First-principles data

copper zinc silicon sulfide (Pc, no. 7) was studied in HSE06, where its largest principal value of the lattice thermal conductivity tensor at 300 K (HSE06, phonon BTE) equals 5.25 W/mK.

zinc metasilicate (Cmme, no. 67) was studied in HSE06, where its largest principal value of the lattice thermal conductivity tensor at 300 K (HSE06, phonon BTE) equals 7.62 W/mK.

Within HSE06, CsO2Tl (P63/mmc, no. 194) (temperature: 300) is found to have a largest principal value of the lattice thermal conductivity tensor at 300 K (HSE06, phonon BTE) of 2.74 W/mK, an orientation-averaged phonon thermal conductivity at 300 K excluding phonon-isotope scattering (BTE with the HSE06 hybrid functional) of 2.42 W/mK, a 4ph share of the total scattering rate of heat-carrying phonons at 300 K (HSE06 phonon BTE) of 9.0 %, a phonon mean free path at which the normalized cumulative κL reaches 0.5 (BTE with HSE06, T = 300 K) of 5.5 nm, a phonon thermal conductivity along a at 300 K from the BTE with HSE06 force constants of 2.74 W/mK and a κL along b at 300 K (BTE, HSE06) of 2.74 W/mK.

Ca4BiI5 (C2/m) (temperature: 300) was studied in HSE06, where its largest principal value of the lattice thermal conductivity tensor at 300 K (HSE06, phonon BTE) equals 1.29 W/mK, its orientation-averaged phonon thermal conductivity at 300 K excluding phonon-isotope scattering (BTE with the HSE06 hybrid functional) equals 0.80 W/mK, its 4ph share of the total scattering rate of heat-carrying phonons at 300 K (HSE06 phonon BTE) equals 17.5 %, its phonon mean free path at which the normalized cumulative κL reaches 0.5 (BTE with HSE06, T = 300 K) equals 11.9 nm, its phonon thermal conductivity along a at 300 K from the BTE with HSE06 force constants equals 0.68 W/mK and its κL along b at 300 K (BTE, HSE06) equals 1.29 W/mK.

MgTe3Zn2 (Imm2, no. 44) (temperature: 300) was studied in HSE06, where its largest principal value of the lattice thermal conductivity tensor at 300 K (HSE06, phonon BTE) equals 14.23 W/mK, its orientation-averaged phonon thermal conductivity at 300 K excluding phonon-isotope scattering (BTE with the HSE06 hybrid functional) equals 13.93 W/mK, its 4ph share of the total scattering rate of heat-carrying phonons at 300 K (HSE06 phonon BTE) equals 19.7 %, its phonon mean free path at which the normalized cumulative κL reaches 0.5 (BTE with HSE06, T = 300 K) equals 427.1 nm, its phonon thermal conductivity along a at 300 K from the BTE with HSE06 force constants equals 14.23 W/mK and its κL along b at 300 K (BTE, HSE06) equals 13.22 W/mK.

Within HSE06, Ca2Si5N8 (Cc) is found to have a largest principal value of the lattice thermal conductivity tensor at 300 K (HSE06, phonon BTE) of 7.17 W/mK.

KLa2NbO6 (C2/m, no. 12) was studied in HSE06, where its largest principal value of the lattice thermal conductivity tensor at 300 K (HSE06, phonon BTE) equals 4.08 W/mK.

CuInMg2S4 (I-42m, no. 121) was studied in HSE06, where its largest principal value of the lattice thermal conductivity tensor at 300 K (HSE06, phonon BTE) equals 8.10 W/mK.

zirconium nitride fluoride (P21/c, no. 14) was studied in HSE06, where its largest principal value of the lattice thermal conductivity tensor at 300 K (HSE06, phonon BTE) equals 8.06 W/mK.

Within HSE06, CuHo2KSe4 (Cmcm, no. 63) is found to have a largest principal value of the lattice thermal conductivity tensor at 300 K (HSE06, phonon BTE) of 2.57 W/mK.

Mg4Se5Zn (R3m, no. 160) was studied in HSE06, where its largest principal value of the lattice thermal conductivity tensor at 300 K (HSE06, phonon BTE) equals 15.14 W/mK.

Mg2OTe (Pmmn, no. 59) (temperature: 300) was studied in HSE06, where its largest principal value of the lattice thermal conductivity tensor at 300 K (HSE06, phonon BTE) equals 5.52 W/mK, its orientation-averaged phonon thermal conductivity at 300 K excluding phonon-isotope scattering (BTE with the HSE06 hybrid functional) equals 4.42 W/mK, its 4ph share of the total scattering rate of heat-carrying phonons at 300 K (HSE06 phonon BTE) equals 16.4 %, its phonon mean free path at which the normalized cumulative κL reaches 0.5 (BTE with HSE06, T = 300 K) equals 8.2 nm, its phonon thermal conductivity along a at 300 K from the BTE with HSE06 force constants equals 4.55 W/mK and its κL along b at 300 K (BTE, HSE06) equals 5.52 W/mK.

Within HSE06, HgMgP4Si2 (I-4, no. 82) (temperature: 300) is found to have a largest principal value of the lattice thermal conductivity tensor at 300 K (HSE06, phonon BTE) of 7.81 W/mK, an orientation-averaged phonon thermal conductivity at 300 K excluding phonon-isotope scattering (BTE with the HSE06 hybrid functional) of 7.82 W/mK, a 4ph share of the total scattering rate of heat-carrying phonons at 300 K (HSE06 phonon BTE) of 16.7 %, a phonon mean free path at which the normalized cumulative κL reaches 0.5 (BTE with HSE06, T = 300 K) of 213.3 nm, a phonon thermal conductivity along a at 300 K from the BTE with HSE06 force constants of 7.81 W/mK and a κL along b at 300 K (BTE, HSE06) of 7.81 W/mK.

Sm2Sn2O7 (Fd-3m) was studied in HSE06, where its largest principal value of the lattice thermal conductivity tensor at 300 K (HSE06, phonon BTE) equals 3.82 W/mK.

Within HSE06, thorium oxyselenide (P4/nmm, no. 129) (temperature: 300) is found to have a largest principal value of the lattice thermal conductivity tensor at 300 K (HSE06, phonon BTE) of 9.50 W/mK, an orientation-averaged phonon thermal conductivity at 300 K excluding phonon-isotope scattering (BTE with the HSE06 hybrid functional) of 8.20 W/mK, a 4ph share of the total scattering rate of heat-carrying phonons at 300 K (HSE06 phonon BTE) of 4.9 %, a phonon mean free path at which the normalized cumulative κL reaches 0.5 (BTE with HSE06, T = 300 K) of 20.7 nm, a phonon thermal conductivity along a at 300 K from the BTE with HSE06 force constants of 9.50 W/mK and a κL along b at 300 K (BTE, HSE06) of 9.50 W/mK.

Within HSE06, BeP2Sn (I-42d, no. 122) is found to have a largest principal value of the lattice thermal conductivity tensor at 300 K (HSE06, phonon BTE) of 39.36 W/mK.

Within HSE06, As4CdIn4Se (R3m, no. 160) is found to have a largest principal value of the lattice thermal conductivity tensor at 300 K (HSE06, phonon BTE) of 11.68 W/mK.

ScSe3Y (Cmcm, no. 63) was studied in HSE06, where its largest principal value of the lattice thermal conductivity tensor at 300 K (HSE06, phonon BTE) equals 3.03 W/mK.

stannite copper cadmium tin sulfide (I-42m, no. 121) was studied in HSE06, where its largest principal value of the lattice thermal conductivity tensor at 300 K (HSE06, phonon BTE) equals 6.66 W/mK.

zinc-blende cadmium selenide (F-43m, no. 216) (temperature: 300) was studied in HSE06, where its largest principal value of the lattice thermal conductivity tensor at 300 K (HSE06, phonon BTE) equals 10.19 W/mK, its orientation-averaged phonon thermal conductivity at 300 K excluding phonon-isotope scattering (BTE with the HSE06 hybrid functional) equals 10.48 W/mK, its 4ph share of the total scattering rate of heat-carrying phonons at 300 K (HSE06 phonon BTE) equals 32.0 %, its phonon mean free path at which the normalized cumulative κL reaches 0.5 (BTE with HSE06, T = 300 K) equals 248.9 nm, its phonon thermal conductivity along a at 300 K from the BTE with HSE06 force constants equals 10.19 W/mK and its κL along b at 300 K (BTE, HSE06) equals 10.19 W/mK. When CdSe (hexagonal, point group 6mm, P63mc) is measured, the thermal conductivity is 6.2 W/(m K) (single crystal, in the basal plane, 293 K).

Within HSE06, CsNaTiO3 (Cmcm) (temperature: 300) is found to have a largest principal value of the lattice thermal conductivity tensor at 300 K (HSE06, phonon BTE) of 6.42 W/mK, an orientation-averaged phonon thermal conductivity at 300 K excluding phonon-isotope scattering (BTE with the HSE06 hybrid functional) of 3.68 W/mK, a 4ph share of the total scattering rate of heat-carrying phonons at 300 K (HSE06 phonon BTE) of 13.0 %, a phonon mean free path at which the normalized cumulative κL reaches 0.5 (BTE with HSE06, T = 300 K) of 7.1 nm, a phonon thermal conductivity along a at 300 K from the BTE with HSE06 force constants of 2.94 W/mK and a κL along b at 300 K (BTE, HSE06) of 1.64 W/mK.

Within HSE06, lithium calcium silicate (I-42m, no. 121) (temperature: 300) is found to have a largest principal value of the lattice thermal conductivity tensor at 300 K (HSE06, phonon BTE) of 7.39 W/mK, an orientation-averaged phonon thermal conductivity at 300 K excluding phonon-isotope scattering (BTE with the HSE06 hybrid functional) of 6.63 W/mK, a 4ph share of the total scattering rate of heat-carrying phonons at 300 K (HSE06 phonon BTE) of 13.0 %, a phonon mean free path at which the normalized cumulative κL reaches 0.5 (BTE with HSE06, T = 300 K) of 18.6 nm, a phonon thermal conductivity along a at 300 K from the BTE with HSE06 force constants of 7.39 W/mK and a κL along b at 300 K (BTE, HSE06) of 7.39 W/mK.

B4MoY (Pbam, no. 55) was studied in HSE06, where its largest principal value of the lattice thermal conductivity tensor at 300 K (HSE06, phonon BTE) equals 54.51 W/mK.

O20Sn7Ti3 (Cmmm, no. 65) was studied in HSE06, where its largest principal value of the lattice thermal conductivity tensor at 300 K (HSE06, phonon BTE) equals 18.36 W/mK.

Ga2SeSi (I-42d, no. 122) (temperature: 300) was studied in HSE06, where its largest principal value of the lattice thermal conductivity tensor at 300 K (HSE06, phonon BTE) equals 10.92 W/mK, its orientation-averaged phonon thermal conductivity at 300 K excluding phonon-isotope scattering (BTE with the HSE06 hybrid functional) equals 10.83 W/mK, its 4ph share of the total scattering rate of heat-carrying phonons at 300 K (HSE06 phonon BTE) equals 9.1 %, its phonon mean free path at which the normalized cumulative κL reaches 0.5 (BTE with HSE06, T = 300 K) equals 113.9 nm, its phonon thermal conductivity along a at 300 K from the BTE with HSE06 force constants equals 10.92 W/mK and its κL along b at 300 K (BTE, HSE06) equals 10.92 W/mK.

Within HSE06, BaCaSi (Pnma) is found to have a largest principal value of the lattice thermal conductivity tensor at 300 K (HSE06, phonon BTE) of 2.23 W/mK.

Within HSE06, Cd2MgSe4Zn (I-4, no. 82) is found to have a largest principal value of the lattice thermal conductivity tensor at 300 K (HSE06, phonon BTE) of 6.28 W/mK.

CaO8Zn7 (P3m1, no. 156) was studied in HSE06, where its largest principal value of the lattice thermal conductivity tensor at 300 K (HSE06, phonon BTE) equals 16.97 W/mK.

CuGaTe4Zn2 (I-42m, no. 121) was studied in HSE06, where its largest principal value of the lattice thermal conductivity tensor at 300 K (HSE06, phonon BTE) equals 10.90 W/mK.

GaO5SrTa (C2/c, no. 15) (temperature: 300) was studied in HSE06, where its largest principal value of the lattice thermal conductivity tensor at 300 K (HSE06, phonon BTE) equals 5.88 W/mK, its orientation-averaged phonon thermal conductivity at 300 K excluding phonon-isotope scattering (BTE with the HSE06 hybrid functional) equals 4.57 W/mK, its 4ph share of the total scattering rate of heat-carrying phonons at 300 K (HSE06 phonon BTE) equals 7.7 %, its phonon mean free path at which the normalized cumulative κL reaches 0.5 (BTE with HSE06, T = 300 K) equals 26.7 nm, its phonon thermal conductivity along a at 300 K from the BTE with HSE06 force constants equals 4.70 W/mK and its κL along b at 300 K (BTE, HSE06) equals 3.65 W/mK.

Within HSE06, chalcopyrite ZnGeP2 (I-42d) is found to have a largest principal value of the lattice thermal conductivity tensor at 300 K (HSE06, phonon BTE) of 41.92 W/mK.

kawazulite (Bi2SeTe2) (temperature: 300) was studied in HSE06+D3, where its largest principal value of the lattice thermal conductivity tensor at 300 K (HSE06, phonon BTE) equals 2.92 W/mK, its orientation-averaged phonon thermal conductivity at 300 K excluding phonon-isotope scattering (BTE with the HSE06 hybrid functional) equals 2.45 W/mK, its 4ph share of the total scattering rate of heat-carrying phonons at 300 K (HSE06 phonon BTE) equals 9.5 %, its phonon mean free path at which the normalized cumulative κL reaches 0.5 (BTE with HSE06, T = 300 K) equals 19.9 nm, its phonon thermal conductivity along a at 300 K from the BTE with HSE06 force constants equals 2.92 W/mK and its κL along b at 300 K (BTE, HSE06) equals 2.92 W/mK. When Bi2SeTe2 (R-3m) is measured, the thermal conductivity is 1.35 W/(m K) (in the basal plane, 300 K, less the electrons' part, lattice part).